With DFT (LDA), we obtain for IrNbS [Pmn21] a hole mass (harmonic mean over directions) of 0.444 m_e.
With DFT-r2SCAN, we obtain for MgZn2Te3 [Imm2] (+3% biaxial strain in the (001) plane, other dimensions held) a mean distance to the nearest neighbour of 2.719 Å, a shortest distance from Mg to its first shell of neighbours of 2.822 Å and a longest distance from Mg to its first shell of neighbours of 2.860 Å.
Calculations on WMoGeSi3 [Cm] (+2% biaxial strain in the (001) plane) with PET-MAD-S 1.6 (machine-learned potential) yield a volume of 14 Å³/atom.
With DFT-PBEsol, we obtain for YIn2N3 [P-3m1] a hole mass (harmonic mean over directions) of 0.644 m_e.
With DFT (LDA), we obtain for VZrSSe3 [P3m1] (remark: doubtful: it includes the strain energy of another functional's geometry) an energy of formation of -1.1 eV/atom.
Calculations on HfVAlC [P-6m2] (P3m1 order with 0% unlike pairs) with MACE-MPA-0 (machine-learned potential) yield a volume of 14 Å³/atom.
With DFT-PBE, we obtain for MgZnO2 [P3m1] (+1.6% (0001) biaxial strain) a lattice constant a of 3.351 Å, a lattice constant c of 15.37 Å, a density of 4.055 g/cm³, a mean distance to the nearest neighbour of 2.008 Å, a shortest distance from Zn to its first shell of neighbours of 2.014 Å and a longest distance from Zn to its first shell of neighbours of 2.032 Å.
With DFT-PBEsol, we obtain for forsterite (Mg2SiO4) [Pnma] (at 4.5 GPa) a lattice constant a of 10.05 Å, a lattice constant b of 5.912 Å, a lattice constant c of 4.727 Å, a density of 3.328 g/cm³, a mean distance to the nearest neighbour of 1.752 Å and a shortest distance from Mg to its first shell of neighbours of 2.017 Å. In the lab, Mg2SiO4 (Pnma) shows a = 10.213, b = 5.985, c = 4.752 Å (295 K, diffraction, on the paper's own axes). In the lab, Mg2SiO4 (forsterite, Pnma) at ambient pressure shows a density of 3.22 g/cm³ (theoretical density).